Calculated properties

Within DFT (PBE), Ni1 Si4 Ti3 (Pmc21) (+1% biaxial strain in the (001) plane) is found to have a lattice parameter a of 3.683 Å, a cell length b of 9.712 Å, a lattice parameter c of 6.479 Å, a density of 4.508 g/cm3, an average nearest-neighbor distance of 2.450 Å and a distance from silicon to the closest atom in its first coordination shell of 2.393 Å.
Within DFT (PBE), Hf1 Si8 Ti3 W3 Zr1 (Pmm2) (-1.2% biaxial strain in the (001) plane) is found to have a lattice parameter a of 3.099 Å, a cell length b of 7.978 Å, a lattice parameter c of 10.08 Å, a density of 7.923 g/cm3, an average nearest-neighbor distance of 2.606 Å and a distance from zirconium to the closest atom in its first coordination shell of 2.735 Å.
Al1 Ga1 P1 Sb1 (R3m) was studied in DFT (PBE), where its lattice parameter a equals 4.133 Å, its lattice parameter c equals 20.39 Å, its density equals 4.118 g/cm3 and its average nearest-neighbor distance equals 2.467 Å.
Within rev-vdW-DF2, α-GeSe (Pnma) (-0.8% biaxial strain in the (100) plane) is found to have a lattice parameter a of 11.03 Å, a cell length b of 3.860 Å, a lattice parameter c of 4.346 Å, a density of 5.442 g/cm3, an average nearest-neighbor distance of 2.591 Å and a distance from selenium to the closest atom in its first coordination shell of 2.591 Å. In the lab, GeSe (Pnma) shows a = 10.79, b = 3.82, c = 4.38 Å (diffraction, on the paper's own axes). In the lab, unstrained GeSe (orthorhombic, Pnma) shows a density of 5.6 g/cm³ (298 K).
A two-dimensional (2D) nanosheet of aluminum antimonide was studied in DFT (PBEsol), where its lattice parameter a equals 3.427 Å, its average nearest-neighbor distance equals 2.790 Å, its distance between the outermost atomic planes equals 5.933 Å, its distance from aluminum to the closest atom in its first coordination shell equals 2.769 Å and its maximum first-shell Al–neighbour separation r_max equals 2.812 Å.
Se1 Sn1 Te1 Zn1 (Pm) (-2% biaxial strain in the (001) plane) was studied in DFT (r2SCAN), where its lattice parameter a equals 4.434 Å, its cell length b equals 4.145 Å, its lattice parameter c equals 6.490 Å, its density equals 5.517 g/cm3, its average nearest-neighbor distance equals 2.536 Å and its distance from zinc to the closest atom in its first coordination shell equals 2.388 Å.
Within DFT (PBEsol), Ir2 Pd1 (I4/mmm) (-1.6% biaxial strain in the (001) plane) is found to have a lattice parameter a of 2.677 Å, a lattice parameter c of 11.75 Å, a density of 19.36 g/cm3, an average nearest-neighbor distance of 2.651 Å, a distance from palladium to the closest atom in its first coordination shell of 2.677 Å and a maximum first-shell Pd–neighbour separation r_max of 2.767 Å.
Within rev-vdW-DF2, S3 Se5 Sn4 (Cm) is found to have a lattice parameter a of 24.94 Å, a cell length b of 3.802 Å, a lattice parameter c of 6.574 Å, a density of 5.333 g/cm3, an average nearest-neighbor distance of 2.667 Å and a conventional unit cell angle β of 105.2 °.
Within DFT (r2SCAN), thortveitite-type Mg2As2O7 (C2/m) is found to have a lattice parameter a of 6.530 Å, a cell length b of 8.537 Å, a lattice parameter c of 4.783 Å, a density of 3.971 g/cm3, an average nearest-neighbor distance of 1.752 Å and a conventional unit cell angle β of 103.2 °. When it is measured, a = 6.567, b = 8.524, c = 4.739 Å (X-ray diffraction, on the paper's own axes) and the density is 3.982 g/cm³ (thortveitite type, directly measured density).
Ge1 Sc2 Se2 Te2 (I-4m2) (at 2 GPa) was studied in DFT (PBEsol), where its lattice parameter a equals 5.532 Å, its lattice parameter c equals 11.28 Å, its density equals 5.538 g/cm3, its average nearest-neighbor distance equals 2.748 Å, its distance from scandium to the closest atom in its first coordination shell equals 2.722 Å and its maximum first-shell Sc–neighbour separation r_max equals 2.792 Å.
coesite (silicon dioxide) (C2/c) was studied in DFT (PBEsol), where its lattice parameter a equals 7.176 Å, its cell length b equals 12.44 Å, its lattice parameter c equals 7.158 Å, its density equals 2.873 g/cm3, its average nearest-neighbor distance equals 1.618 Å and its conventional unit cell angle β equals 119.6 °. Measurements on SiO2 (C2/c) find a = 8.711, b = 4.864, c = 10.714 Å (moganite, monoclinic I2/a, 100 K, synchrotron X-ray powder diffraction, on the paper's own axes) and a density of 2270 kg/m³ (α tridymite).
Within DFT (PBEsol), Si2 Sr1 Ti1 (Pmc21) (at 8 GPa) is found to have a lattice parameter a of 3.637 Å, a cell length b of 5.945 Å, a lattice parameter c of 7.048 Å, a density of 4.176 g/cm3, an average nearest-neighbor distance of 2.539 Å and a distance from silicon to the closest atom in its first coordination shell of 2.346 Å.
Within DFT (PBEsol), FePtMn2 (F-43m) is found to have a lattice parameter a of 5.867 Å, a density of 11.87 g/cm3 and an average nearest-neighbor distance of 2.540 Å.
Within DFT (LDA), Si7 Sn1 (P21/m) (+1.6% uniaxial strain along [001]) is found to have a lattice parameter a of 6.788 Å, a cell length b of 3.853 Å, a lattice parameter c of 13.28 Å, a density of 3.067 g/cm3, an average nearest-neighbor distance of 2.374 Å and a distance from tin to the closest atom in its first coordination shell of 2.497 Å.
Within PBE+U, Ag1 Cr1 F6 Rb2 (Fm-3m) is found to have a lattice parameter a of 8.797 Å.
Within PBE+D3(BJ), Ti2CO2 (I4/mmm) (at 6 GPa) is found to have a lattice parameter a of 3.815 Å, a lattice parameter c of 7.806 Å, a density of 4.086 g/cm3 and an average nearest-neighbor distance of 2.030 Å.